ordered LaIn0.5Ga0.5 (P4/mmm), Sn-for-Ga substitution, 1 of 8 replaced / HSE06 / substitution energy E_sub: -0.26 eV
ordered In0.75Al0.25Sb0.5As0.5 (Amm2) / PET-OMAD-S (machine-learned potential) / polycrystalline longitudinal sound velocity: 3.911 km/s / speed of sound (shear waves, polycrystal): 2.095 km/s / Debye characteristic temperature from elastic data: 224.5 K
Sn4PtS2Se8 (P3m1), neutral Sn on the S site (next to 3 Pt), 45-atom host supercell / HSE06 / theoretical highest occupied to lowest unoccupied eigenvalue gap: 0.000 eV
Mg2Pd4AuBi (R-3m), (11-20) surface plane, 4.5 Å thick film / PBEsol / WF: 4.15 eV
Pt4B (R-3m), (0001) surface, 21.0 Å film / vdW-DF3-opt2 / WF: 5.80 eV
tetragonal strontium hafnate (I4/mcm), W-for-Hf substitution, 1 of 6 replaced / WC (remark: doubtful: the moment doesn't fit the electron count, so bands are partly filled on this k-mesh) / theoretical largest spacing between adjacent energy levels near the Fermi level: 2.348 eV / theoretical highest occupied to lowest unoccupied eigenvalue gap: 0.000 eV; vs experiment: undoped SrHfO3 (cubic perovskite, Pm-3m): band gap 6.1 eV
AgInTe2 (Pna21), (010) surface, 4.5 Å film / LDA / theoretical band gap E_g: 1.74 eV; vs experiment: bulk AgInTe2 (I-42d): band gap 0.96 eV
β-TaNO (P21/c), (100) surface, 4.9 Å film / HSE06 / ionization energy: 7.38 eV
SnPtS4 (C2/m) / r²SCAN+rVV10 / atomic volume: 20.9 Å³/atom
Zr6PtSb2 (P31m), As-for-Sb substitution, 1 of 12 replaced / PBEsol / substitution energy E_sub: -0.52 eV
SrCa2In2Ge (Cmcm), (010) surface plane, 17.5 Å thick film / HSE06 / density of electronic states g(E) within roughly 0.2 eV on either side of the Fermi level: 0.312 states/eV per atom
AuAgCu2 (Pmmm), (110) surface plane, 6.6 Å thick film / HSE06 (remark: doubtful: it includes the strain energy of another functional's geometry) / surface energy: 0.98 J m-2
Co2Cu4Al (Cm) / PBEsol / net spin moment: 0.41 μB per atom
Y3CuAl3Ge2 (P-62m), (10-10) surface plane, 18.1 Å thick film / LDA / WF: 3.20 eV
Mo2N3 (Cm) / HSE06 / theoretical band gap E_g: 0.00 eV
PdNiTe (Pnma), (010) surface, 3.7 Å film / r2SCAN / average nearest-neighbor distance ⟨d_NN⟩: 2.395 Å / slab thickness between the outermost nuclei: 2.945 Å / min. internuclear distance: 2.302 Å
BaMg2Ag4Zn (R-3m), (11-20) surface plane, 4.6 Å thick film / HSE06 / theoretical band gap E_g: 0.00 eV
PtV2S6 (C2/m), sheet, 1 layer / r²SCAN+D3(BJ) / WF: 5.65 eV
niobium monosulfide (P-3m1), Hf-for-Nb substitution, 1 of 18 replaced / GFN1-xTB (tight binding) / density of electronic states g(E) within roughly 0.4 eV on either side of the Fermi level: 1.628 states/eV per atom
Hf3ZrMo2Ge4 (Amm2) / PBEsol / heat of formation: -0.70 eV atom⁻¹
Rh2AgSi (P4/mmm), (110) surface plane, 8.1 Å thick film / r²SCAN+SOC / density of electronic states g(E) within roughly 0.2 eV on either side of the Fermi level: 0.696 states/eV per atom
calcium tungstate (I4_1/a), Mg-for-W substitution, 1 of 8 replaced / PBEsol / substitution energy E_sub: 9.71 eV
Pt6Ni5P (Immm), Pd-for-Ni substitution (site 3 of 3), 20% Pd doping / r2SCAN / lattice parameter a: 3.986 Å / unit cell dimension b: 7.104 Å / unit-cell edge length c: 11.49 Å / average distance from the impurity site to the 12 nearest atoms: 2.740 Å / change in average atomic volume: 2.762 %
Pu3Ga (Pm-3m), (311) surface plane, 5.4 Å thick film / PBEsol (remark: not the ground state) / surface energy: 1.39 J m-2